Computed values

Compound; Symmetry; System; Functional; Remark; Static permittivity; experimental value
wurtz-stannite Ag2CdS4Si; -; +1.2% biaxial strain in the (010) plane; PBEsol; doubtful; 10; -
tetragonal CsMg4P3 (cesium magnesium phosphide); P4/mmm; on the lattice of CsMg4As3; r2SCAN; -; 16; -
tetragonal Br2PSbSr4; I-4m2; at 4 GPa; r2SCAN; doubtful; 11; -
orthorhombic CaMg2CdO4 (calcium magnesium cadmium oxide); Cmmm; -; r²SCAN+D3(BJ)-ATM; -; 32; -
orthorhombic AsBa4Cl5; Immm; -; r2SCAN; -; 9; -
Mg3Zn2Se5; I-4m2; +1% uniaxial strain along [110]; PBEsol; -; 8; -
rhombohedral Zn2Al3InO8 (zinc aluminum indium oxide); R-3m; -; PBEsol; -; 10; -
rhombohedral Ba2LaNbO6 (barium lanthanum niobium oxide); R-3; -; r2SCAN; -; 60; Ba2LaNbO6 (C2/m): static permittivity 45 (Hakki-Coleman resonator)
monoclinic Zn2Zr3O8 (zinc zirconium oxide); C2/m; -; PBEsol; -; 26; -
rhombohedral Ca2CdO6Se; R3; on the lattice of Ca2CdTeO6; PBEsol; -; 19; -
SnSiO4; Pnc2; -; r2SCAN; -; 16; -
SrH2PbO2Br2; Cm; -; PBEsol; -; 14; -